First-principles data

hexagonal silicon diphosphate (SiP₂O₇) in P6₃/m, started as P63 by PBE+D3(BJ) → E_f -2.13 eV atom⁻¹
rhombohedral nickelous carbonate (NiCO₃) in R-3c, -1% uniaxial strain along [11-20] by r²SCAN → volume per atom 8.9 Å³/atom; vs observed: unstrained NiCO3 (R-3c): volume 8.98 Å³/atom (diffraction)
monoclinic HfPtS₂Se₂ in Pm, +4.5% shear strain between [010] and [100] by PBE → directionally averaged hole effective mass (harmonic mean) 0.582 m_0
alpha-quartz germanium oxide in P3₂21 by PBEsol → mass per unit volume 4.245 g/cm3, average nearest-neighbour interatomic distance 1.769 Å, unit-cell edge length a 4.980 Å, unit-cell edge length c 5.716 Å, average distance from the Ge site to its 4 nearest neighbors 1.772 Å; vs observed: density 4.25 g/cm³ (hexagonal, 298 K), a = 4.972, c = 5.648 Å (quartz type)
CdZn2Te3 in C2221, +1.5% biaxial strain in the (100) plane by GLLB-SC → calculated lowest direct band-gap energy E_dir 1.526 eV
rhombohedral N₄Nb₂TaV in R3m, at 4.5 GPa by LDA → electronic density of states near the Fermi level (within about 0.2 eV) 0.594 states/eV per atom
rhombohedral AlIn₂O₆Y in R3, +0.8% uniaxial strain along [0001] by HSE06@PBE → calculated VBM–CBM gap 3.89 eV
hexagonal ordered In₀.₅Ga₀.₅Se₀.₅Te₀.₅ in P-6m2, +1% biaxial strain in the (0001) plane, other dimensions held by PBE+D3(BJ) → average nearest-neighbour interatomic distance 2.655 Å, distance from selenium to the closest atom in its first coordination shell 2.574 Å, d_max from Se to its first coordination shell 2.574 Å